PdInSn (F-43m) / HSE03 / bulk modulus: 82 GPa
SnHfO3 (R3m) / PBEsol / mean electron mass: 0.38 electron masses
Ba2SrS3 (Immm) / GLLB-SC / hole mass (harmonic mean over directions): 0.695 m_e
H3F2 (P1), at 3 GPa / vdW-DF-cx / volume: 8.7 Å³ per atom
MgCdPbZnSe4 (I-4) / r2SCAN / volume: 28.8 Å³ per atom
Au5Ag (Cmmm), +1% uniaxial strain along [010], other dimensions held / HSE06 / calculated band gap: 0.00 eV
MgInAlTe4 (I-4), +1% uniaxial strain along [100] / PBEsol / energy relative to the unstrained cell: 0.246 meV/atom / uniaxial stress, positive in tension: 0.242 GPa
SrCaCdAsSb (Cmc21), +1% uniaxial strain along [100] / MACE-MPA-0 (machine-learned potential) / volume: 29.6 Å³ per atom
BiTaS4 (I41/a) / r2SCAN / volume: 24.0 Å³ per atom
scandium vanadate (C2/m) / M05-2X / calculated smallest direct gap: 7.367 eV [experiment: ScVO4 (I41/amd): optical gap = 3.49 eV (77 K, lowest band of the luminescence excitation spectrum)]
Sr5Ga (P4/mmm), on the lattice of Ca5Ga / AM05 / density of states within about 0.2 eV of the Fermi level: 1.047 states/eV per atom
Hg3MgS4 (P-43m) / optB86b-vdW / calculated band gap: 0.38 eV
Ga3BAs4 (P-4m2) / HSE06 / volume: 20.4 Å³ per atom
Cu3BiS2Te2 (Cmm2) / LDA / calculated band gap: 0.00 eV
L12 PdCu3, at 4.5 GPa / PBEsol / density of states within about 0.2 eV of the Fermi level: 0.380 states/eV per atom / mean Fermi velocity: 6.970 10⁵ m/s
GaAl3N3As (P3m1) / LDA+SOC / density of states within about 0.2 eV of the Fermi level: 0.129 states/eV per atom